Ag1 Au2 Zn1 (P4/mmm), 16 GPa; DFT (r2SCAN); lowest optical-branch frequency at the BZ center (negative for an imaginary mode) 78.03 cm⁻¹
Sc1 Sn2 (Cmcm); HSEsol; Debye temperature from elastic constants 307.2 K
Ge1 Sc2 (P-3m1); r2SCAN+D3(BJ); heat of formation -0.33 eV/atom
Al1 In4 P5 (Imm2), in the unit cell of In4AlAs5; hybrid DFT (HSE06); calculated band gap 1.16 eV [measured: Al0.2In0.8P (P63mc): band gap 1.8 eV (nanostructure, 300 K, broad cathodoluminescence peak assigned to the shell)]
Co2 Ge1 Rh1 Y2 (C2/m); DFT (PBEsol); density of states within about 0.2 eV of the Fermi energy 0.869 states/eV per atom
Mo3 Pb1 (Pm-3n); DFT (PBEsol); density of states within about 0.2 eV of the Fermi energy 0.643 states/eV per atom; G_Hill 91.44 GPa; E_VRH 241.3 GPa; second-order elastic constant C11 381.2 GPa; second-order elastic constant C12 143.1 GPa; second-order elastic constant C44 76.57 GPa
As3 Ga1 In3 Sb1 (Pmm2); DFT (PBEsol); lowest optical-branch frequency at the BZ center (negative for an imaginary mode) 38.20 cm⁻¹
Sb2 Sn1 Te4 (R-3m), +2.4% biaxial strain parallel to (0001); r2SCAN+rVV10; calculated band gap 0.28 eV
Br1 Co1 F1 (P21/m), in the unit cell of CoFCl; HISS; magnetization M 1.00 μB/atom
Cl2 Pt1 S2 (C2/m), ε = +2.4% along [010], all other strain components zero; rVV10; strain energy 4.475 meV per atom; uniaxial stress σ (positive in tension) 2.739 GPa
F6 Fe1 Sc1 (R-3); DFT (PBEsol); G_Hill 25.07 GPa; E_VRH 45.75 GPa; second-order elastic constant C11 45.64 GPa; second-order elastic constant C12 -26.02 GPa; second-order elastic constant C13 9.28 GPa; second-order elastic constant C33 68.96 GPa
MgLaNO (Pmc21); DFT (PBEsol); electron band mass 0.35 m₀
LaY3O (P4/mmm); DFT (PBEsol) (remark: doubtful: the cell and its end members may not have kept one structure); mixing energy relative to La4O and Y4O in the Pm-3m structure -15.90 meV per atom
2H-TaS2 (P63/mmc); LDA (VWN); density of states within about 0.2 eV of the Fermi energy 0.797 states/eV per atom
In3 S6 Sc2 Y1 (C2/m); mTASK; reciprocal of the direction-averaged inverse hole effective mass 0.318 m₀
Br4 Hg1 Pb1 Tl2 (C2/m), ε_biax = -2.25% in the (010) plane, all other strains zero; DFT (r2SCAN); lowest optical-branch frequency at the BZ center (negative for an imaginary mode) 19.93 cm⁻¹; mean electronic dielectric constant ε_∞ 5.562; directionally averaged long-wavelength refractive index 2.358